Simulation summary

Q: What does HSE12s give for orthorhombic Pd3O4 (Cmmm)?
A: The computed band gap is 0.0 eV.

Task: estimate the RS-DDH result for orthorhombic InS (indium monosulfide) (Pnnm) ((100)-plane biaxial strain: -1%).
Answer: computed band gap 2.3 eV
Measurements on unstrained InS (Pnnm) find a band gap of 1.9 eV (single crystal, 300 K, optical measurements).

Task: estimate the DD-RSH-CAM result for thortveitite-type Sc2Ge2O7 (C2/m) (+3% biaxial strain in the (100) plane).
Answer: computed band gap 7.7 eV

Task: estimate the DFT-HSE06 result for tetragonal Pb4NiIr (P4/mmm).
Answer: computed band gap 0.0 eV

Task: estimate the HSEsol result for TiRuCoGa (F-43m) (remark: doubtful).
Answer: computed band gap 0.4 eV

Task: estimate the sX-LDA result for trigonal HfSeTe (P3m1) (at p = 1.5 GPa).
Answer: computed band gap 0.0 eV

Task: estimate the DFT-HSE06 result for tetragonal Pb2ZnBeAs4 (I-42m).
Answer: computed band gap 0.0 eV

Q: What does TASK give for Ga6As5Sb (P3m1)?
A: The computed band gap is 0.5 eV.

Task: estimate the DFT-r2SCAN result for CuAlSnSe4 (I-4) (-2% biaxial strain in the (001) plane).
Answer: computed band gap 0.9 eV
When unstrained CuAlSnSe4 (tetragonal) is measured, the band gap is 1.9 eV.

Q: What does LDA (VWN) give for tetragonal In2Au2La (I4/mmm)?
A: The computed band gap is 0.0 eV.

Task: estimate the DFT-HSE06 result for ilmenite-type zinc metatitanate (ε_[0001] = +0.75%, uniaxial).
Answer: computed band gap 4.8 eV
In the lab, unstrained ZnTiO3 (R-3) shows a band gap of 3.1 eV.

Q: What does r2SCAN+SOC give for W2Mo2Te5Se3 (Pm)?
A: The computed band gap is 0.7 eV.

Task: estimate the vdW-DF-cx result for rhombohedral SnCuPTe (R3m).
Answer: computed band gap 0.0 eV

Q: What does HISS give for trigonal Sn2PtS5Se (P3m1)?
A: The computed band gap is 1.1 eV.

Task: estimate the DFT-r2SCAN result for monoclinic BiSc2SbSe4Te2 (Cm).
Answer: computed band gap 1.0 eV

Task: estimate the HISS result for orthorhombic Cu2ZnMg2O5 (Imm2) (using the Mg2ZnCd2O5 cell parameters) (remark: doubtful).
Answer: computed band gap 3.0 eV

Q: What does HISS give for rhombohedral ordered Hg0.25Zn0.75S0.25Te0.75 (R3m) (using the HgCd3STe3 cell parameters)?
A: The computed band gap is 0.7 eV.

Task: estimate the DFT-HSE06 result for monoclinic Ag2PbO2 (silver plumbite) (C2/c).
Answer: computed band gap 2.1 eV

Task: estimate the TASK result for orthorhombic ordered Mg0.75Zn0.25O (Pmmm) ((001)-plane biaxial strain: +1.2%).
Answer: computed band gap 4.9 eV

Task: estimate the MN15-L result for orthorhombic Na3SbS2Se2 (Fmm2).
Answer: computed band gap 2.3 eV

Q: What does rVV10 give for monoclinic ordered Zr0.5Ti0.5Se1.5S1.5 (Pm)?
A: The computed band gap is 0.4 eV.

Task: estimate the r2SCAN+SOC result for tetragonal AlZnAu2La (I-4m2).
Answer: computed band gap 0.0 eV

Task: estimate the DFT-HSE06 result for orthorhombic ordered Cd0.75Hg0.25S (Cmmm).
Answer: computed band gap 0.7 eV

Q: What does DFT-HSE06 give for Cu2InBS4 (I-4)?
A: The computed band gap is 2.5 eV.

Task: estimate the DD-r2SCANH result for orthorhombic SrO2 (strontium peroxide) (Immm).
Answer: computed band gap 6.2 eV

Task: estimate the BEEF-vdW result for hexagonal Au5Sr (P6/mmm) (using the SrPt5 cell parameters).
Answer: computed band gap 0.0 eV

Q: What does DFT-HSE06 give for cubic Sc3LaS4 (Pm-3m) (ε_biax = +1.5% in the (001) plane, all other strains zero)?
A: The computed band gap is 0.0 eV.

Q: What does WC give for orthorhombic Ta2O5 (tantalum pentoxide) (Cmmm) (under +5.4% shear between [100] and [010])?
A: The computed band gap is 2.3 eV.
In experiments on unstrained Ta2O5 (phase not stated), the band gap is 4.2 eV (300 K).

Q: What does r2SCAN+SOC give for rhombohedral ordered K0.5Na0.5BaBr3 (R3) ((0001)-plane biaxial strain: -1.5%)?
A: The computed band gap is 5.1 eV.

Q: What does DFT-PBEsol give for orthorhombic Co4Lu2GdLaSi4 (Imm2)?
A: The computed band gap is 0.0 eV.

Task: estimate the DD-RSH-CAM result for tetragonal Al3P2As (I-4m2).
Answer: computed band gap 2.3 eV

Task: estimate the DFT-PBEsol result for orthorhombic Ni2FeMn3Ge2 (Fmmm).
Answer: computed band gap 0.0 eV